G-phase Ni₁₆Mn₆Si₇; r2SCAN; computed bandgap energy: 0.00 eV
W₂CuYO₈ [P2/c]; r²SCAN0; computed bandgap energy: 3.27 eV
C12A7 electride (Al₇Ca₆O₁₆); HSE06; computed bandgap energy: 0.00 eV
BaYSi4N7 [P63mc]; HSE06; computed bandgap energy: 4.25 eV; vs observed: optical gap 4.9 eV (for creating an exciton, at an unstated temperature, by diffuse reflectance)
Th2N2S [P-3m1]; HSE06; computed bandgap energy: 2.40 eV
Cu2CdSiTeS3 [Cm]; HSE06; computed bandgap energy: 1.74 eV
NiMg₃O₄ [R3̄m]; HSE06; computed bandgap energy: 5.16 eV
ordered CdSe₀.₅S₀.₅ [P3m1]; HSE06; computed bandgap energy: 1.73 eV
LaFe2Al8 [Pbam]; r2SCAN; computed bandgap energy: 0.00 eV
InMg₂N [P3̄m1]; r2SCAN; computed bandgap energy: 0.00 eV
AlSr₃SbO₇ [I4mm]; HSE06; computed bandgap energy: 3.12 eV
In₂Zr₄N [I4₁/amd]; r2SCAN; computed bandgap energy: 0.00 eV
Sr₃GeN₃ [R3̄]; G0W0 with spin-orbit coupling; computed bandgap energy: 0.95 eV
Mn₃Nd₂Sb₄S₁₂ [P1̄]; HSE06 (remark: 4f levels left out); computed bandgap energy: 1.74 eV
NbVO5 [Pnma]; HSE06; computed bandgap energy: 3.27 eV
GaAuZnS₃ [P1]; G0W0 with spin-orbit coupling; computed bandgap energy: 2.59 eV